Computed values

Crystal	Space group	Case	Theory	Remark	Result	observed
tetragonal Li2BaAsP	I4mm, No. 107	-	hybrid DFT (HSE06)	-	calculated min. direct gap 1.041 eV	-
monoclinic Sn2Ge3Se2TeS2	Cm, No. 8	-	DFT (r2SCAN)	doubtful: the cell and its end members may not have kept one structure	enthalpy of mixing ΔH_mix from the Cm end members Sn2Ge3Se2Te3 and Sn2Ge3Se2S3 2.751 meV/atom	-
orthorhombic Mg2Hg2STe3	Pmm2, No. 25	-	r2SCAN-L	-	conduction-band effective mass 0.11 m0	-
trigonal Mo3S3Se2Te	P3m1, No. 156	-0.8% uniaxial strain along [1-100]	PET-OMAD-S+D3(BJ) (machine-learned potential)	without LO-TO splitting	maximum zone-center phonon frequency (no LO-TO splitting) 444 cm⁻¹	-
cubic TiIrCdAl	F-43m, No. 216	-	BLYP	-	calculated band gap 0.17 eV	-
tetragonal AgCu2SbSe4	I-42m, No. 121	-	PET-MAD-S 1.6 (machine-learned potential)	-	single-crystal elastic constant C44 20.66 GPa; VRH Poisson's ratio 0.379; longitudinal wave velocity of the polycrystalline aggregate 3.708 km/s; transverse acoustic velocity vT in polycrystalline form 1.636 km/s; Debye temperature (elastic) 190.1 K	-
HfZrSi	P4/nmm	-	PET-OMat-S (machine-learned potential)	-	cell volume per atom 19.3 Å³ per atom	-
orthorhombic ScW2B4	Immm, No. 71	-	DFT (r2SCAN)	-	density of states within about 0.2 eV of the Fermi energy 0.177 states/eV per atom	-
monoclinic bismuth dioxide	C2/c, No. 15	-	DFT (r2SCAN)	-	formation energy from the elements -1.10 eV atom⁻¹	-
orthorhombic scandium monogermanide	Cmcm, No. 63	-	DFT (LDA)	-	density of states within about 0.2 eV of the Fermi energy 0.528 states/eV per atom; avg. Fermi velocity vF 4.290 10⁵ m/s	-
cubic aluminum antimonide	F-43m, No. 216	+2% uniaxial strain along [110], other dimensions held	hybrid DFT (HSE06)	-	calculated band gap 1.68 eV	unstrained AlSb (F-43m): band gap = 1.6 eV
monoclinic Au2HgSiS3Se	Cm, No. 8	-	hybrid DFT (HSE06)	-	calculated density 6.590 g/cm^3; avg. NN distance rNN 2.257 Å; lattice constant a 8.969 Å; unit cell dimension b 7.599 Å; unit-cell edge length c 7.244 Å; β (conventional cell) 125.5 degrees	-
ceria (CeO2)	-	+1% biaxial strain in the (111) plane	DFT (r2SCAN)	-	cell volume per atom 13.5 Å³ per atom	unstrained CeO2 (Fm-3m): volume = 13.19 Å³/atom (295 K, diffraction)
cubic LaFeF6	Fm-3m, No. 225	-1.6% biaxial strain in the (110) plane	DFT (PBEsol)	-	maximum atom-resolved spin moment 4.043 μB; strain energy per atom 3.814 meV/atom; mean in-plane stress σ∥ (positive = tensile) -2.034 GPa	-
tetragonal CuAl2AsTe2	I-4m2, No. 119	-	hybrid DFT (HSE06)	-	calculated min. direct gap 1.730 eV	-
2H-tantalum disulfide	-	-1.5% biaxial strain in the (0001) plane	rSCAN	-	calculated band gap 0.00 eV	-
rhombohedral GeBi2Te4	R-3m, No. 166	-1.5% uniaxial strain along [1-100]	r2SCAN+rVV10	-	cell volume per atom 32.3 Å³ per atom	unstrained GeBi2Te4 (R-3m): volume = 29.61 Å³/atom (diffraction)
rhombohedral NaBiSeTe	R3m, No. 160	-	vdW-DF-C09	-	K0 36 GPa	-
trigonal MgLaNi2As2	P-3m1, No. 164	-	DFT (PBEsol)	-	frequency of the lowest Γ-point optical mode (negative values denote imaginary frequencies) 102.3 cm⁻¹; phonon contribution to the basal-plane electrical resistivity at 300 K 38.41 μΩ·cm; phonon contribution to the c-axis resistivity at 300 K 30.88 μΩ·cm; electron-phonon coupling constant λ 0.381; electron MFP at 300 K 5.024 nm	-
NaGaGeSe3S	P1	-	DFT (PBEsol)	-	static relative permittivity 9.1	-
orthorhombic ZrTa3Si2Ge2Te4	Fmm2, No. 42	-	rVV10	-	cell volume per atom 22.7 Å³ per atom	-
orthorhombic yttrium niobate	Cmcm, No. 63	-	r2SCAN+D3(BJ)	without LO-TO splitting	maximum zone-center phonon frequency (no LO-TO splitting) 892 cm⁻¹	YNbO4 (M fergusonite (monoclinic), C2/c): highest zone-centre phonon = 832 cm⁻¹ (Raman-active modes only, Raman spectroscopy)
Ag2CaSiSSe3	Cm	-	DFT (r2SCAN)	doubtful	hole conductivity effective mass (directional harmonic mean) 0.627 m0	-
tetragonal ScPt2In	P4/mmm, No. 123	-	MS-PBEl	-	density of states within about 0.2 eV of the Fermi energy 0.401 states/eV per atom	-